Computed values

1. L10 NiCu in P4/mmm: DFT (r2SCAN) unit-cell parameter a 2.472 Å, cell length c 3.568 Å
2. stannite-type Cu2MnSnSe4: DFT (r2SCAN) unit-cell parameter a 5.765 Å, cell length c 11.40 Å [lab value: a = 5.766 Å]
3. FePt5 in P-62m, Ni substituting for Fe (NiFe), on 1 of 6 sublattice sites: DFT (r2SCAN) unit-cell parameter a 4.778 Å, cell length c 4.536 Å, average bond length at the dopant site (12 nearest neighbors) 2.769 Å, lattice volume change on a per-atom basis -0.197 %
4. cubic MgZrF6, Ta substituting for Zr (TaZr), on 1 of 4 sublattice sites: DFT (r2SCAN) unit-cell parameter a 7.963 Å, average bond length at the dopant site (6 nearest neighbors) 1.985 Å, lattice volume change on a per-atom basis -0.627 %
5. MoRh6Sn in P4/mmm, Ge substituting for Sn (GeSn), on 1 of 4 sublattice sites: DFT (r2SCAN) unit-cell parameter a 3.855 Å, cell length c 7.755 Å, average bond length at the dopant site (12 nearest neighbors) 2.735 Å, lattice volume change on a per-atom basis -1.014 %
6. MoO3-II in P21/m, Cr substituting for Mo, 1 in 8: r²SCAN+rVV10 unit-cell parameter a 3.921 Å, lattice parameter b 3.639 Å, cell length c 7.051 Å, average bond length at the dopant site (4 nearest neighbors) 1.714 Å, lattice volume change on a per-atom basis -0.962 %
7. ZnGa4GeN6 in Cm, Si substituting for Ga (site 1 of 2), 1 in 12: DFT (r2SCAN) unit-cell parameter a 5.514 Å, lattice parameter b 9.557 Å, cell length c 5.191 Å, average bond length at the dopant site (4 nearest neighbors) 1.792 Å, lattice volume change on a per-atom basis 0.056 %
8. ZrS3 in P2_1/m, Ca substituting for Zr (CaZr), on 1 of 8 sublattice sites: r²SCAN+D3(BJ) unit-cell parameter a 5.167 Å, lattice parameter b 3.684 Å, cell length c 9.067 Å, average bond length at the dopant site (8 nearest neighbors) 2.851 Å, lattice volume change on a per-atom basis 2.418 %
9. stannite Cu2ZnGeSe4, Fe substituting for Zn (FeZn), on 1 of 4 sublattice sites: DFT (r2SCAN) unit-cell parameter a 5.589 Å, cell length c 11.14 Å, average bond length at the dopant site (4 nearest neighbors) 2.438 Å, lattice volume change on a per-atom basis -0.214 %
10. tetragonal Pt3Al in P4/mbm, Au substituting for Pt (AuPt) (site 2 of 3), on 1 of 24 sublattice sites: DFT (r2SCAN) unit-cell parameter a 5.477 Å, cell length c 7.903 Å, average bond length at the dopant site (13 nearest neighbors) 2.849 Å, lattice volume change on a per-atom basis 0.453 %
11. Fe2Ge in P-62m: DFT (r2SCAN) (remark: doubtful: the cell's symmetry or starting geometry may have kept it from a lower structure) unit-cell parameter a 6.521 Å, cell length c 3.054 Å
12. RuFeSi in Cmcm, Co substituting for Fe (CoFe), 25% Co substitution: DFT (PBEsol) unit-cell parameter a 3.786 Å, lattice parameter b 8.151 Å, cell length c 4.649 Å, average bond length at the dopant site (12 nearest neighbors) 2.553 Å, lattice volume change on a per-atom basis -0.373 %
13. CoGa5 in I4/mcm, Cd substituting for Ga (2-fold site), 1 in 20: DFT (r2SCAN) unit-cell parameter a 6.272 Å, cell length c 9.613 Å, average bond length at the dopant site (2 nearest neighbors) 2.531 Å, lattice volume change on a per-atom basis 1.194 %
14. La2Ru3Fe in R-3m, Ba substituting for La (BaLa), on 1 of 8 sublattice sites: DFT (PBEsol) unit-cell parameter a 5.459 Å, cell length c 12.55 Å, average bond length at the dopant site (16 nearest neighbors) 3.218 Å, lattice volume change on a per-atom basis 0.969 %
15. Ga5AlN5As in P3m1: DFT (r2SCAN) unit-cell parameter a 3.282 Å, cell length c 16.51 Å
16. FrHClBr in Pm: DFT (r2SCAN) unit-cell parameter a 5.650 Å, lattice parameter b 4.881 Å, cell length c 5.804 Å
17. Pd7Ni in Fm-3m, Ag substituting for Ni (AgNi), on 1 of 4 sublattice sites: DFT (PBEsol) unit-cell parameter a 7.705 Å, average bond length at the dopant site (12 nearest neighbors) 2.777 Å, lattice volume change on a per-atom basis 1.137 %
18. Ba3InS4Cl in I4/mcm: hybrid DFT (HSE06) unit-cell parameter a 8.406 Å, cell length c 14.46 Å [lab value: a = 8.361, c = 14.381 Å (296 K, diffraction)]
19. CsScMnBr6 in P312: hybrid DFT (HSE06) unit-cell parameter a 6.974 Å, cell length c 8.213 Å, crystal density 3.419 g/cm3, mean distance to the closest neighbouring atom 2.775 Å, shortest interatomic distance 2.659 Å
20. Mn2AlB2 MAB phase, Cr substituting for Al (CrAl), on 1 of 5 sublattice sites: DFT (r2SCAN) unit-cell parameter a 2.855 Å, lattice parameter b 11.18 Å, cell length c 2.821 Å, average bond length at the dopant site (2 nearest neighbors) 2.267 Å, lattice volume change on a per-atom basis 1.054 %
21. LuCuO3 in Pnma: hybrid DFT (HSE06) unit-cell parameter a 6.233 Å, lattice parameter b 6.821 Å, cell length c 5.167 Å, crystal density 8.663 g/cm3, mean distance to the closest neighbouring atom 1.906 Å, shortest interatomic distance 1.808 Å
22. Cu2ZnSiS2Se2 in C2, As substituting for S, 1 in 8: DFT (r2SCAN) unit-cell parameter a 12.10 Å, lattice parameter b 5.370 Å, cell length c 5.378 Å, average bond length at the dopant site (4 nearest neighbors) 2.333 Å, lattice volume change on a per-atom basis 1.039 %
23. K3ScTa2O9 in P-3m1, Zr substituting for Ta (ZrTa), on 1 of 6 sublattice sites: DFT (r2SCAN) unit-cell parameter a 5.763 Å, cell length c 7.068 Å, average bond length at the dopant site (6 nearest neighbors) 2.086 Å, lattice volume change on a per-atom basis 1.567 %
24. Ga2Sn2Bi in I4/mmm: DFT (r2SCAN) unit-cell parameter a 3.921 Å, cell length c 16.33 Å